Eu2IrGa3 (P63/mmc): calculated and measured properties

### Band gap
| source | value | notes |
|---|---|---|
| r2SCAN | 0.00 eV | calculated |
| measured | 0 eV | metallic, no gap |

### Lattice constant a
| source | value | notes |
|---|---|---|
| PBE+U | 5.74 Å | calculated |
| measured | 5.678 Å | 293 K, diffraction |

### Lattice constant c
| source | value | notes |
|---|---|---|
| PBE+U | 8.791 Å | calculated |
| measured | 8.691 Å | 293 K, Guinier X-ray powder diffraction |